DFT results

Formula & Symmetry & expt. & Method & Cell volume per atom [Å³ per atom] \\
\hline
SrSn2N2 & P-3m1 & - & r²SCAN & 19.7 \\
SrBr$_{2}$ (strontium bromide) & C2/m, monoclinic & SrBr2 (P4/n): volume 32.22 Å³/atom (diffraction) & r²SCAN & 35.7 \\
AgCuVF8 & P-1 & - & r2SCAN+U & 13.6 \\
TiFe3Co4 & P4/mmm & - & r²SCAN & 11.9 \\
CoB$_{2}$ (cobalt diboride) & P6/mmm, hexagonal & - & PBE & 7.3 \\
K4SrU3O12 & Im-3m & volume 16.23 Å³/atom (diffraction) & r²SCAN & 16.5 \\
Na$_{2}$CrCl$_{4}$ & C2/m, monoclinic & Na2CrCl4 (P21/c): volume 22.69 Å³/atom (diffraction) & r2SCAN+rVV10 & 23.5 \\
Cu3Au-type NaPb$_{3}$ & - & volume 28.93 Å³/atom (diffraction) & PBE & 30.4 \\
ScNbRh2 & Fm-3m & - & PBE & 16.5 \\
AgGaI$_{4}$ & P$\bar{4}$2c, tetragonal & - & r²SCAN & 41.9 \\
Rb$_{4}$Cu$_{2}$Cd$_{5}$S$_{8}$ & P$\bar{4}$2m, tetragonal & - & r²SCAN & 25.5 \\
Ca$_{2}$Pt$_{2}$SnSi & P2$_{1}$, monoclinic & - & r²SCAN & 23.8 \\
MnCr$_{2}$WO$_{8}$ & Imm2, orthorhombic & - & r2SCAN+U & 10.1 \\
GaSCl & Pca2$_{1}$, orthorhombic & - & PBE & 29.1 \\
WSe$_{2}$ (tungsten diselenide) & Pnma, orthorhombic & WSe2 (P63/mmc): volume 20.15 Å³/atom (diffraction) & PBE & 25.0 \\
Sr$_{2}$Ge$_{3}$O$_{8}$ & C2/m, monoclinic & - & HSE06 & 12.6 \\
DyAlGe & Cmcm, orthorhombic & - & PBE & 20.4 \\
CrTa$_{3}$Se$_{6}$ & P6$_{3}$22, hexagonal & - & PBE & 20.2 \\
Rh$_{3}$Si$_{2}$ & P$\bar{3}$m1, trigonal & - & r²SCAN & 13.8 \\
LiEuBi & Pnma & - & r2SCAN+rVV10 & 27.1 \\
CdInCl$_{3}$ & Pnma, orthorhombic & - & r2SCAN+rVV10 & 25.7 \\
SrMnIrO$_{6}$ & Pna2$_{1}$, orthorhombic & - & r²SCAN & 11.8 \\
CaPb$_{2}$IrO$_{6}$ & P2$_{1}$/c, monoclinic & - & r²SCAN & 13.9 \\
BaMn$_{3}$O$_{6}$ & C2/m, monoclinic & - & r²SCAN & 11.5 \\